Calculated properties

| Compound | Symmetry | System | Method | Result | measured |
|---|---|---|---|---|---|
| CuBe3AlO5 | R3m | - | HSE06 | computed band gap 3.86 eV | - |
| Cr3Si4 | I4/mmm | - | phonons alone in r2SCAN, at 300 K | electronic mean free path ℓ at T = 300 K from r²SCAN, with any spin–orbit coupling correction included 8.5 nm; resistivity due to phonon scattering at 300 K, calculated with the r2SCAN functional and any correction for spin-orbit interaction 31.12 μΩ cm | - |
| ZrAlAs | P4/nmm | - | r2SCAN | bulk modulus 84 GPa | - |
| HfIrBeGa | F-43m | - | HSE06 | E_f -0.58 eV per atom | - |
| Ac3Os | C2/m | - | r2SCAN | mean atomic volume 41.7 Å³/atom | - |
| SnSb2Te4 | R-3m | temperature: 600, bands: hse06, doping: 19 | Boltzmann transport with scattering in proportion to the density of states (r2SCAN's bands fitted to HSE06's, with spin-orbit coupling) | Seebeck coefficient at 600 K and an electron concentration of 10¹⁹ cm⁻³ (scattering rate proportional to the DOS) -64 uV/K; Seebeck coefficient α at n_h = 10¹⁹ cm⁻³ and T = 600 K with relaxation time τ ∝ 1/DOS 76 uV/K | - |
| AgAsS2 | Cc | - | HSE06 with spin-orbit coupling | E_g,dir − E_g (HSE06+SOC) 0.38 eV; HSE06 energy gap without minus with spin-orbit interaction 0.02 eV | - |
| Na4Ca2N | P-3m1 | - | r2SCAN+rVV10 | theoretical density 1.44 g/cm3; energy above the lowest-energy combination of other phases 9 meV per atom; E_coh 2.36 eV per atom; density of states at the Fermi level 0.37 per eV per atom | - |
| BaAg4Cd | P6/mmm | (0001) surface | PBEsol | specific surface energy 0.73 J m-2 | - |
| baddeleyite-type NbON | P21/c | - | HSE06 | computed minimum vertical gap between the valence and conduction bands 2.94 eV; computed band-gap energy (incl. SOC) 2.81 eV; theoretical density 6.45 g/cm3; energy above the lowest-energy combination of other phases -24 meV per atom | NbON (P21/c): band gap 2.1 eV (film) |
| LiAg11Au4 | I4/mmm | (112) surface plane | r2SCAN | specific surface energy 1.01 J m-2 | - |
| SrPtO2 | Pmmm | - | r2SCAN | E_f -1.69 eV per atom | - |
| Sn4Sb2Te | R-3m | - | r2SCAN | mean atomic volume 30.4 Å³/atom | - |
| orthorhombic perovskite LaCrO3 | - | temperature: 300 | r2SCAN | r2SCAN BTE 4ph share of heat-carrying phonon scattering at T = 300 K 6.0 %; r2SCAN BTE mean free path Λ_50 at 50% thermal conductivity accumulation at 300 K 44.9 nm | - |
| Cs5Ta2Nb3O10F10 | I4/m | - | r2SCAN | computed minimum vertical gap between the valence and conduction bands 3.23 eV | - |
| Li2InAl | R-3m | (01-18) surface plane | r2SCAN | work function Φ 3.98 eV | - |
| SiP | R3m | - | r2SCAN+rVV10 | mean atomic volume 20.6 Å³/atom | SiP (Cmc21): volume 20.64 Å³/atom (293 K, diffraction) |
| delafossite CuAlO2 | R-3m | temperature: 300 | r2SCAN | r2SCAN-BTE orientationally averaged lattice thermal conductivity at 300 K in the isotopically pure limit 63.11 W/m·K; r2SCAN BTE 4ph share of heat-carrying phonon scattering at T = 300 K 9.9 %; r2SCAN BTE mean free path Λ_50 at 50% thermal conductivity accumulation at 300 K 81.7 nm | - |
| SrRu2Rh2B4 | P-4 | (130) surface | r2SCAN | specific surface energy 1.93 J m-2 | - |
| RuMo2Te4 | P-1 | - | r2SCAN+rVV10 | magnetic moment per atom 0.00 μB/atom | - |
| V2SiO5 | P-1 | - | HSE06 | computed band gap 2.99 eV | - |
| Ag2HgGeSe3S | Cm | - | r2SCAN+rVV10 | magnetic moment per atom 0.00 μB/atom | - |
| BaNiO2 | Cmcm | - | r2SCAN+U+rVV10 | magnetic moment per atom 0.00 μB/atom | - |
| LaGaN2 | Cmcm | - | r2SCAN | mean atomic volume 14.0 Å³/atom | - |